First-principles data

MnNiCo6 (P4/mmm) | LDA (remark: doubtful) | formation energy from the elements 0.02 eV atom⁻¹
Yb2SO (P4/mmm), (001) plane strained biaxially by -1% | PBE | cell length c 5.286 Å | calculated density 9.202 g/cc | largest O–ligand distance in the first coordination shell 2.643 Å | relative change in the (001) interplanar spacing 0.247 %
open-framework Si (Si24) (Cmcm), (001) plane strained biaxially by -2.25% | HSE06 | calculated minimum vertical band gap 1.075 eV [measured: unstrained Si (Cmcm): smallest direct gap = 1.39 eV (powder, optical absorption edge)]
vacancy-ordered double perovskite Rb2SeBr6 | HSE06@PBE | calculated E_gap 2.63 eV
YAlN2 (P4/mmm) | AM05 | hole conductivity effective mass (directional harmonic mean) 0.203 mₑ
ZnCl2 (R-3m) | r²SCAN | calculated E_gap 4.87 eV
Li6NbAsO8 (P2) | PBE (remark: doubtful: it includes the strain energy of another functional's geometry) | formation energy from the elements -2.09 eV atom⁻¹
HfW2Si6 (C2/m) | PET-OMat-S (machine-learned potential) | bulk modulus 173 GPa
hcp Cu, uniaxial strain ∥ [11-20]: +3% | r²SCAN (remark: without LO-TO splitting) | maximum zone-center phonon frequency (no LO-TO splitting) 257 cm⁻¹
CaLa2TiO6 (P2_1/c), uniaxial strain ∥ [010]: -1.5% | PBEsol | V/N 13.3 Å^3/atom
nickeline (NiAs) (P6_3/mmc), (10-10) plane strained biaxially by +1% | PET-OMat-S (machine-learned potential) (remark: without LO-TO splitting) | maximum zone-center phonon frequency (no LO-TO splitting) 258 cm⁻¹
WP (P-6m2), keeping the NbP lattice | PBEsol | lowest optical phonon frequency at Γ (imaginary shown as negative) 332.1 cm⁻¹